First-principles data

## ordered Zr0.5Ti0.5Si [No. 26]
PBEsol results
mean atomic volume: 16 Å³ per atom

## ordered Sn0.5Si0.125Ge0.375 [No. 8]
PBE results
mean atomic volume: 29 Å³ per atom

## Y4In4AlGaN10 [No. 10]
PBEsol results
mean atomic volume: 12 Å³ per atom

## Be6TeSe5 [No. 8]
PET-OMat-S (machine-learned potential) results
mean atomic volume: 18 Å³ per atom

## Li2BaSi [No. 59]
MACE-MPA-0 (machine-learned potential) results
mean atomic volume: 25 Å³ per atom
lab value: volume 25.00 Å³/atom (diffraction)

## LiC6 [No. 191]
PBEsol results
mean atomic volume: 8 Å³ per atom

## BeGeAsP [I212121]
PET-MAD-S 1.6 (machine-learned potential) results
mean atomic volume: 19 Å³ per atom

## VN [Fm-3m]
PBEsol+U results
mean atomic volume: 9 Å³ per atom
lab value: volume 8.82 Å³/atom (293 K, diffraction)

## ordered Mg0.25Zn0.75O [No. 38]
CHGNet 0.3.0 (machine-learned potential) results
mean atomic volume: 13 Å³ per atom

## Fe [Im-3m]
MACE-MPA-0 (machine-learned potential) results
mean atomic volume: 12 Å³ per atom
lab value: volume 11.73 Å³/atom (diffraction)

## ordered Zn0.5Hg0.5I2 [No. 115]
PET-OMAD-S+D3(BJ) (machine-learned potential) results
mean atomic volume: 34 Å³ per atom

## ordered CdSe0.2Te0.8 [No. 160]
PBE results
mean atomic volume: 35 Å³ per atom